Computed values

ScBiS3 (R3c, no. 161) (-1% biaxial strain parallel to (0001)) was studied in HSE06, where its out-of-plane strain normal to (0001) equals 1.001 %.

Within HSE06, Y3PdNiCuSi3 (P-6, no. 174) (+1.2% biaxial strain parallel to (0001)) is found to have an average DOS within approximately ±0.2 eV of the Fermi level of 0.224 states/eV per atom, a strain energy E_s of 2.586 meV per atom and a mean in-plane stress (negative in compression) of 1.946 GPa.

Within MACE-MPA-0 (machine-learned potential), WRu3CoSi5 (P4mm, no. 99) is found to have a mean atomic volume of 12.5 A^3/atom.

Within r2SCAN, Ga7As4Sb3 (R3) is found to have a bulk modulus B of 63 GPa.

Within r2SCAN, KTlZn2P2 (P-3m1, no. 164) is found to have a lowest optical-branch frequency at the BZ center (negative for an imaginary mode) of 39.65 cm⁻¹.

Within revM06, tetragonal SrSnO3 (under uniaxial strain of -3.6% in the [110] direction) is found to have a calculated VBM–CBM gap of 6.08 eV. Measurements on SrSnO3 (Pnma) find an optical gap of 3.88 eV (298 K, direct allowed, undoped sample, UV-visible absorption).

Within r2SCANh, AgGaGeSe4 (I-4, no. 82) is found to have a calculated VBM–CBM gap of 2.18 eV. Experiment gives AgGaGeSe4 (tetragonal) a band gap of 2.27 eV.

HfPd3Te2Se6 (P1, no. 1) (keeping the PtPd3Te2Se6 lattice) was studied in PBEsol, where its calculated VBM–CBM gap equals 0.00 eV.

RbCdCl2Br (P4/mmm) (+2% uniaxial strain along [001], other dimensions held) was studied in EV93, where its m_e* equals 0.26 m0.

Y2CoPt (P4/mmm, no. 123) (keeping the Y2CoNi lattice) was studied in HSE06, where its bulk modulus B equals 98 GPa.

Within PBEsol, Sc2Hg3Sb4 (P-43m, no. 215) (under uniaxial strain of +2.4% in the [110] direction) (remark: doubtful: the gap is so narrow that the bands may be inverted) is found to have a m_e* of 0.44 m0.

CuFeS2 (P-4m2, no. 115) was studied in r2SCAN (remark: doubtful), where its mean atomic volume equals 16.3 A^3/atom. Experimentally, it has a volume of 18.03 Å³/atom (diffraction).

Within HSE06+D3(BJ), VHf2Pt2S10 (P-3m1, no. 164) is found to have a net spin moment of 0.00 μB per atom.

Fe2Co (P-3m1, no. 164) (+2.4% biaxial strain in (0001), no Poisson relaxation) was studied in HSE12s, where its net spin moment equals 2.65 μB per atom.

Within PET-OMat-S (machine-learned potential), Zr3WSe6 (R-3, no. 148) is found to have a formation enthalpy of -1.05 eV atom⁻¹.

Within SevenNet-l3i5 (machine-learned potential), ordered La2Rh2Al0.5In0.5 (C2/m, no. 12) is found to have a formation enthalpy of -0.80 eV atom⁻¹.